DFT results

[vdW-DF3-opt2] Y5NiS4 (I4/m, No. 87): volume = 20.9 Å^3/atom
[HSEsol+SOC] ordered Mo1.5W1.5Si (R32, No. 155), +2% biaxial strain in the (0001) plane: volume = 14.6 Å^3/atom
[DFT-LDA] Ni5GaP (P4/mmm, No. 123), +1% biaxial strain in the (100) plane: volume = 10.9 Å^3/atom
[r²SCAN] HfPt2Ni (I4/mmm, No. 139): volume = 15.1 Å^3/atom
[r²SCAN] Nb4CoNi3Ge4 (I-42m, No. 121): volume = 14.2 Å^3/atom
[r2SCAN+D3(BJ)] ordered ZrS0.2Se1.8 (P3m1, No. 156), -2% biaxial strain in the (0001) plane: volume = 24.5 Å^3/atom
[SOGGA] Ti3VC3 (Cmcm): volume = 10.8 Å^3/atom
[HSE] Cs2BaTe2 (Ibam): volume = 58.8 Å^3/atom
[PET-OMat-S (machine-learned potential)] Sr2Au10AlGa (P-4m2), -3% uniaxial strain along [001]: volume = 20.1 Å^3/atom
[PBEsol+D3] CF5NS2 (P-1, No. 2), at 3 GPa: volume = 11.8 Å^3/atom [experiment: CF5NS2 (P-1) at ambient pressure: volume 15.72 Å³/atom (diffraction)]
[r²SCAN] Hf2SnGeO8 (Imm2, No. 44): volume = 11.6 Å^3/atom
[rev-vdW-DF2] C10H16N4O4 (P21/c), at 3 GPa: volume = 8.3 Å^3/atom [experiment: C10H16N4O4 (P21/c) at ambient pressure: volume 9.21 Å³/atom (150 K, diffraction)]
[GGA-PBEsol] FeSbO4 (I41md, No. 109): volume = 11.0 Å^3/atom
[GGA-PBEsol] Co2Ni7 (P-31m, No. 162): volume = 10.4 Å^3/atom
[r²SCAN] Mo2CoGe (F-43m, No. 216): volume = 14.1 Å^3/atom
[PET-OMAD-S (machine-learned potential)] Rb4HClBr2 (P2/m, No. 10): volume = 35.8 Å^3/atom